Calculated properties

[r2SCAN+D3(BJ)] NbWS₄ in P2/m: volumetric mass density = 5.977 g cm⁻³, nearest-neighbor distance averaged over all atoms = 2.430 Å, Nb–neighbour distance averaged over the 6 closest atoms = 2.461 Å, W–neighbour distance averaged over the 6 closest atoms = 2.424 Å
[r2SCAN+D3(BJ)-ATM] Ti₃SiC in Pnma: enthalpy of formation = -0.9 eV atom⁻¹
[GGA-PBEsol] Sn3Ge2Si in I-4m2, (100) surface, 4.3 Å film, hydrogen-capped: calculated Eg (direct) = 1.532 eV
[r²SCAN] NaAg₃ZrSeS₃ in R3m: compression modulus = 34 GPa
[r²SCAN] Zr5Sb3 in P63/mcm, neutral Sb interstitial, 48-atom cell: DOS near EF (about ±0.4 eV) = 0.701 states/eV per atom
[GGA-PBEsol] Ta₁₀Nb in C2/m: mean atomic volume = 18 Å^3/atom
[r²SCAN] 3R-YCuO₂, substitutional phosphorus on the oxygen site, 1 in 26: total magnetization of the cell = 1 Bohr magnetons, largest on-site spin moment = 0.237 Bohr magnetons
[GGA-PBEsol] alpha-CuAlBr₄, (101) face, 5.0 Å film: CBM depth below vacuum = 3.1 eV
[r²SCAN] SrB₂MnO₆ in R3̄, neutral manganese-on-strontium antisite, 40-atom cell: calculated widest band gap in the vicinity of the Fermi level = 1.899 eV, calculated energy separation between the highest filled and lowest empty states = 1.899 eV
[PET-OMat-S (machine-learned potential)] ordered Sr₀.₅Ca₀.₅SiN in P2₁/m: θD from the mean sound velocity = 451.3 K
[r²SCAN] W₂AlGe₃ in Amm2: Al–neighbour distance averaged over the 10 closest atoms = 2.720 Å
[r²SCAN] Mg₂LaPd₂ in I4/mmm, (100) face, 4.1 Å film: E_surf = 1.0 J m⁻²
[HSEsol] RbLiRuF6 in P312: magnetic moment per atom = 0.2 μB/atom
[r²SCAN] WMo2O6 in P42/mnm, (001) surface, 12.1 Å film: E_surf = 1.4 J m⁻²
[SevenNet-0 (machine-learned potential)] Sc₃Ir₂In₃ in P6̄2m, neutral scandium monovacancy, 24-atom cell, from the pure elements: E_f = 2.6 eV
[TASK] ZrS₂I₂ in C2/m, 2D form, 1 layer: CBM depth below vacuum = 4.2 eV
[HISS] SrMgGe in Pnma, (001) face, 16.9 Å film: calculated Eg (direct) = 0.379 eV
[r²SCAN] BaMnCO₃F₂ in P6₃/m: cell length a = 4.915 Å, c-axis length = 9.832 Å; vs observed: a = 4.912, c = 9.919 Å (diffraction)
[r²SCAN] MgZr₂In in I4/mmm: mean atomic volume = 22 Å^3/atom
[GGA-PBEsol] Pd₅Au₄Ag₂ in P1̄, substitutional copper on the silver site, 1 in 6: DOS near EF (about ±0.4 eV) = 0.708 states/eV per atom
[r²SCAN] TiAg₄ in C2/m, substitutional tungsten on the titanium site, 1 in 6: energy of substitution = 3.5 eV
[GGA-PBEsol] YMn₂Al₅ in I4/mmm, neutral manganese monovacancy, 32-atom cell, from the pure elements: E_f = 1.3 eV
[HSE] Y₂AuAg₃ in P4mm, (110) face, 5.2 Å film: DOS near EF (about ±0.2 eV) = 0.613 states/eV per atom
[optPBE-vdW] MgPb₂SSe₂ in Imm2, substitutional indium on the lead site (site 2 of 2), 10% In (remark: doubtful): calculated widest band gap in the vicinity of the Fermi level = 0.299 eV